Simulation summary

BaMnAsH (P4/nmm), transition: Néel by PBE linear response, Monte Carlo -> Néel temperature from linear-response theory 383 K
Ba$_3$Fe$_8$Ge$_2$As$_6$ (Amm2), transition: Néel by r2SCAN linear response, Monte Carlo -> Néel temperature from linear-response theory 880 K
CsCoO$_2$ (Pna2$_1$), transition: Néel by r2SCAN linear response, Monte Carlo -> Néel temperature from linear-response theory 616 K; vs experiment: CsCoO2 (Cmce): Néel temperature 423.7 K (by muon-spin relaxation)
CoIr$_2$S$_4$ (Fd$\bar{3}$m) by r2SCAN linear response, Monte Carlo -> Néel temperature from linear-response theory 191 K
RbCoFe3O7 (P3) by r2SCAN linear response, Monte Carlo -> Néel temperature from linear-response theory 1167 K
Li$_2$ReO$_3$ (C2/c) by r2SCAN linear response, Monte Carlo -> Néel temperature from linear-response theory 561 K
K2CoPdF6 (P4/mmm) by r2SCAN linear response, Monte Carlo -> Néel temperature from linear-response theory 556 K
LiOsBrF$_5$ (P4/n), transition: Néel by r2SCAN linear response, Monte Carlo -> Néel temperature from linear-response theory 44 K
layered perovskite Rb$_2$NiF$_4$, transition: Néel by r2SCAN linear response, Monte Carlo -> Néel temperature from linear-response theory 111 K; vs experiment: Néel temperature 91 K
Nb$_3$Mn$_2$FeB$_4$ (Pmmn), transition: Néel by PBE linear response, Monte Carlo -> Néel temperature from linear-response theory 583 K
Rb2CoPdF6 (P4/mmm), transition: Néel by PBE+U linear response, Monte Carlo -> Néel temperature from linear-response theory 353 K
TlPdF$_3$ (Pm$\bar{3}$m) by r2SCAN linear response, Monte Carlo -> Néel temperature from linear-response theory 766 K